First-principles data

GFN1-xTB (tight binding) run on ordered Si0.5Ge0.5 in P3m1, #156, biaxial ε_∥ = +1.2%, (0001) plane finished: volume = 23.5 Å³/atom
MACE-MPA-0+D3(BJ) (machine-learned potential) run on P2O3 (phosphorus trioxide) in Fd-3m, #227 finished: volume = 20.0 Å³/atom; vs experiment: P2O3 (P21/m): volume = 16.60 Å³/atom (diffraction)
DFT (LDA) run on ordered ZnSe0.5Te0.5 in Pmn2_1, #31, ordered, space group Pm, 50% unlike pairs finished: volume = 24.5 Å³/atom
DFT-r2SCAN run on GaAlAsBi in I212121, -2% biaxial strain in the (001) plane finished: volume = 26.4 Å³/atom
DFT (LDA) run on Cu6Cr2O8BrCl in P4mm, #99 finished: volume = 11.7 Å³/atom
rev-vdW-DF2 run on ZnC2S4 in P2_1/c, #14, under uniaxial strain of -1% in the [001] direction finished: volume = 18.4 Å³/atom
DFT-PBE run on TaNb2VO10 in Pm, #6, under an applied pressure of 4.5 GPa finished: volume = 12.8 Å³/atom
DFT (LDA) run on NiHgF3 in Pm-3m, #221, NM calculation finished: volume = 11.7 Å³/atom
PET-OMat-S (machine-learned potential) run on MgCdZn2S4 in Amm2, #38 finished: volume = 22.3 Å³/atom
LAK run on SrIn2Al2 in Imm2 finished: volume = 26.2 Å³/atom
DFT-r2SCAN run on TiAl (titanium aluminide) in P4/nmm, #129, under uniaxial strain of +3% in the [110] direction finished: volume = 16.4 Å³/atom
PW91 run on tetragonal barium titanate finished: volume = 13.3 Å³/atom; vs experiment: volume = 12.86 Å³/atom (diffraction)
GFN1-xTB (tight binding) run on In3AlGa2N6 in P31m, -1.5% uniaxial strain along [0001] finished: volume = 14.8 Å³/atom
PET-OMat-S (machine-learned potential) run on Ru5Si3 in Pbam, #55, biaxial ε_∥ = -0.8%, (001) plane finished: volume = 13.0 Å³/atom
DFT-PBE run on orthorhombic barium iodide finished: volume = 44.0 Å³/atom; vs experiment: volume = 42.18 Å³/atom (diffraction)
MACE-MPA-0 (machine-learned potential) run on HfZr3S8 in P-4m2 finished: volume = 20.9 Å³/atom
vdW-DF2 run on PtTe2 (platinum ditelluride) in P-3m1, #164 (remark: doubtful: it relaxed to a cell whose proportions differ from the given one's by over 8%) finished: volume = 31.0 Å³/atom; vs experiment: volume = 24.43 Å³/atom (diffraction)
DFT-PBEsol run on PbAl2ZrO6 in P4/mmm, #123 finished: volume = 10.1 Å³/atom
PBE+D3(BJ) run on ordered MoS1.5Te0.5 in Pmn2_1, #31 finished: volume = 19.0 Å³/atom
SevenNet-l3i5 (machine-learned potential) run on Pt2TlS3 in P-3m1, #164 finished: volume = 23.2 Å³/atom
DFT-PBEsol run on Ca2TiMnO6 in Fm-3m (remark: not the ground state) finished: volume = 10.7 Å³/atom
DFT-r2SCAN run on Co3Ni2Si10 in Immm finished: volume = 12.6 Å³/atom
SevenNet-l3i5 (machine-learned potential) run on ordered Cd0.5Zn0.5Se in R3m, #160, biaxial ε_∥ = +4.5%, (0001) plane finished: volume = 28.2 Å³/atom
DFT-PBEsol run on MgGeNP in P3m1 finished: volume = 16.7 Å³/atom
GFN1-xTB (tight binding) run on Nb in Im-3m finished: volume = 19.1 Å³/atom; vs experiment: volume = 17.98 Å³/atom (diffraction)
SevenNet-0 (machine-learned potential) run on MgHgSeTe in P3m1, #156 finished: volume = 32.4 Å³/atom
DFT-PBEsol run on OsSi (osmium monosilicide) in P6_3/mmc, #194, initial structure: wurtzite finished: volume = 17.2 Å³/atom; vs experiment: OsSi (P213): volume = 13.22 Å³/atom (diffraction)
MACE-MPA-0 (machine-learned potential) run on Ta2TiSi6 in C222, #21, under uniaxial strain of -2% in the [010] direction finished: volume = 14.2 Å³/atom
PET-OMat-S (machine-learned potential) run on ZrPt2NiSi4 in Pm, #6, under uniaxial strain of -1.2% in the [001] direction finished: volume = 15.6 Å³/atom
MACE-MPA-0 (machine-learned potential) run on CoCu in R-3m, #166 finished: volume = 11.4 Å³/atom
PET-OMat-S (machine-learned potential) run on Sc3NiC4 in Immm, #71 finished: volume = 11.3 Å³/atom
SevenNet-0 (machine-learned potential) run on Fe4PtNi3 in C2/m, #12, biaxial ε_∥ = +1%, (001) plane finished: volume = 11.9 Å³/atom